{"formula": "K2CrCl4 (potassium chromium chloride)", "sg": "Cmce", "xc": "r2SCAN meta-GGA", "formation energy per atom [eV per atom]": -1.9, "observed": "K2CrCl4 (phase not stated): formation enthalpy = -303.6 kcal/mol"}
{"formula": "MnScO3 (manganese scandium oxide)", "sg": "R3", "xc": "r2SCAN meta-GGA", "formation energy per atom [eV per atom]": -2.9}
{"formula": "zircon-type LuVO4", "sg": "I41/amd", "xc": "r2SCAN+rVV10", "formation energy per atom [eV per atom]": -3.3}
{"formula": "Cs2PdBr5 (cesium palladium bromide)", "sg": "P4/mmm", "xc": "r2SCAN+rVV10", "formation energy per atom [eV per atom]": -1.3}
{"formula": "La2Mn2O3Se2", "sg": "I4/mmm", "xc": "r2SCAN+rVV10", "formation energy per atom [eV per atom]": -2.6}
{"formula": "TaMn2 Laves phase", "xc": "r2SCAN meta-GGA", "formation energy per atom [eV per atom]": -0.1, "observed": "formation enthalpy = -43.51 kJ/mol (C14 Laves, MgZn2-type, high-temperature direct synthesis calorimetry)"}
{"formula": "K2TeO4", "sg": "I4/mmm", "xc": "r2SCAN+rVV10", "formation energy per atom [eV per atom]": -1.6}
{"formula": "Ca3SnN (calcium tin nitride)", "sg": "Pm-3m", "xc": "r2SCAN+rVV10", "formation energy per atom [eV per atom]": -1.0}